First-principles data

| formula | symmetry | case | method | remark | computed band gap [eV] | expt. |
|---|---|---|---|---|---|---|
| monoclinic Ag₂CdP₂S₆ | C2/c, monoclinic | two-dimensional crystal, number of layers: 2 | r²SCAN+D4 | - | 2.40 | bulk Ag2CdP2S6 (C2/c): band gap 2.49 eV (298 K, diffuse reflectance) |
| YNi2CuGa4 | R-3m | (11-20) surface, 8.1 Å film | DFT-LDA | - | 0.00 | - |
| orthorhombic TcP₃ | Pnma, orthorhombic | (010) face, 4.6 Å thick | HSE06 hybrid DFT | - | 0.59 | - |
| rhombohedral RbICl₆ | R3̄m, rhombohedral | - | SCAN | - | 2.12 | - |
| tetragonal MgZr₃Ti₂ | P4/mmm, tetragonal | (110) face, 4.3 Å thick | DFT-LDA | - | 0.00 | - |
| rhombohedral lithium hexafluoroantimonate | R3̄, rhombohedral | (101̄0) face, 4.5 Å thick | HSE06 hybrid DFT | - | 2.28 | - |
| monoclinic La₃GaO | C2/m, monoclinic | (110) face, 12.4 Å thick | HISS | - | 0.00 | - |
| double perovskite Sr₂InReO₆ | - | - | HSE06 hybrid DFT | - | 1.35 | - |
| tetragonal Be₂SnGeP₄ | I4̄, tetragonal | - | HSE12s | - | 1.63 | - |
| orthorhombic BaIrS₂ | Cmcm, orthorhombic | - | HISS | - | 0.00 | - |
| tetragonal MgYSc₄ | P4/mmm, tetragonal | (110) face, 9.4 Å thick | MS1 | - | 0.00 | - |
| hexagonal Mg₄IrPtIn₂ | P6̄m2, hexagonal | (112̄0) face, 6.9 Å thick | DFT (PBEsol) | - | 0.00 | - |
| Au₄Cu₅Zn | - | thin (100)-oriented layer, ~13 Å thick, indexed on the ordered crystal's axes, outermost Au replaced by Pt | WC | - | 0.00 | - |
| V2OH4 | C2/m | - | HSE06 hybrid DFT | - | 0.00 | - |
| orthorhombic Cu₅Sn | Cmmm, orthorhombic | - | vdW-DF3-opt2 | - | 0.00 | Cu5Sn (phase not stated): band gap 0 eV (metallic, no gap) |
| triclinic VSe₂N₃Cl₂ | P1̄, triclinic | - | M05 | - | 2.23 | - |
| orthorhombic Hf₃Zr₆N | Cmc2₁, orthorhombic | - | HSE03 | - | 0.00 | - |
| rhombohedral germanium phosphide | R3m, rhombohedral | two-dimensional crystal, 1-layer | HSE06+D3(BJ) | - | 2.18 | bulk GeP (C2/m): band gap 0.9 eV |
| ZrPt7Ge2 | I4/mmm | (100) surface, 8.0 Å film | r2SCAN meta-GGA | - | 0.00 | - |
| trigonal MgSnCoF₆ | P312, trigonal | - | DFT (PBEsol) | - | 0.40 | - |
| orthorhombic Au₄Cu₂ZrPbTe₈ | Amm2, orthorhombic | - | HSE06 hybrid DFT | doubtful: the run may have ended in a false, metastable or unconverged electronic or spin state | 0.00 | - |
| orthorhombic BaZnInGa₂ | Imm2, orthorhombic | - | r²SCAN+SOC | - | 0.00 | - |
| monoclinic Mg₃ZnAl | C2/m, monoclinic | (110) face, 16.7 Å thick | HISS | - | 0.00 | - |
| hexagonal manganese | P6₃/mmc, hexagonal | (0001) face, 5.9 Å thick | HSE06 hybrid DFT | - | 0.00 | bulk Mn (phase not stated): band gap 0 eV (a metal, no gap) |
| BaGa | P63/mmc | (11-20) surface, 8.4 Å film | HSEsol | - | 0.00 | - |
| trigonal PbGeTeO₆ | P312, trigonal | (112̄0) face, 7.7 Å thick | HISS+SOC | - | 4.56 | - |
| monoclinic Ca₄Mg₂As₂BiSb | Cm, monoclinic | - | r²SCAN0 | - | 2.51 | - |
| ZrSeTe | C2/m | sheet, 1 layer | HSE06+D3(BJ) | - | 0.41 | - |
| ScZrPtPd | - | (110) film, about 9 Å thick, with Cu for the outermost Pd | HSE06 hybrid DFT | - | 0.00 | - |
| CsRb4Br5 | Immm | (010) surface, 10.4 Å film | HSE06 hybrid DFT | - | 5.31 | - |
| monoclinic FeSbSe | P2₁/c, monoclinic | (010) face, 9.0 Å thick | HSE06 hybrid DFT | - | 0.16 | - |
| cubic FrK₂As | Fm3̄m, cubic | (110) face, 5.9 Å thick | HSE06 hybrid DFT | - | 0.29 | - |